{"compound": "Mo2S3Se", "space_group": "P21/m", "system": "sheet, 2 layers", "method": "r2SCAN+rVV10", "E_vac − E_CBM [eV]": 4.07}
{"compound": "W2Cr5", "space_group": "C2/m", "system": "(110) surface, 8.0 Å film", "method": "r2SCAN", "remark": "doubtful", "work function φ [eV]": 4.46}
{"compound": "trigonal Si5Sn", "space_group": "P3m1", "system": "(11-20)-oriented surface, 4.0 Å thick hydrogen-passivated film", "method": "PBE", "calculated band gap [eV]": 2.06}
{"compound": "monoclinic SSb6Te8", "space_group": "C2/m", "method": "PBE+D3(BJ)", "formation energy per atom [eV/atom]": -0.14}
{"compound": "aragonite-type lead carbonate", "system": "(010)-oriented surface, film thickness 10.3 Å", "method": "PBEsol", "ionization energy [eV]": 6.80}
{"compound": "V2MnCo", "space_group": "P4/mmm", "system": "(110) surface, 6.1 Å film", "method": "r2SCAN", "remark": "doubtful", "mean density of states in a window of roughly ±0.2 eV centred on EF [states/eV per atom]": 0.883, "DOS spin polarization near EF [%]": -30.19, "highest spin magnetic moment among all atomic sites [μ_B]": 2.515}
{"compound": "trigonal Al2NP", "space_group": "P3m1", "system": "(11-20)-oriented surface, film thickness 5.2 Å", "method": "SCAN", "ionization energy [eV]": 5.61}
{"compound": "ScS (scandium monosulfide)", "system": "film with its surfaces parallel to the (110) planes, about 11 Å thick, with lutetium in place of the outermost scandium", "method": "PBEsol", "work function φ [eV]": 3.10}
{"compound": "orthorhombic GeO4Si", "space_group": "P2_12_12", "method": "HSE06", "calculated band gap [eV]": 4.78}
{"compound": "rhombohedral MgO2Zn", "space_group": "R3m", "system": "(11-20)-oriented surface, film thickness 8.1 Å", "measured": "MgO2Zn (alloy, P63mc): band gap 4.5 eV (film)", "method": "PBE+D3(BJ)", "calculated band gap [eV]": 1.93}
{"compound": "cubic SnS2 (tin(IV) sulfide)", "space_group": "Pa-3", "system": "(110)-oriented surface, film thickness 6.8 Å", "measured": "bulk SnS2 (CdI2 type (C6), P-3m1): smallest direct gap 2.88 eV (direct transition, optical absorption)", "method": "HSE06", "calculated minimum vertical band gap [eV]": 1.176}
{"compound": "orthorhombic sodium fluoroborate", "system": "(001)-oriented surface, film thickness 10.3 Å", "method": "PBE", "E_vac − E_CBM [eV]": 1.34}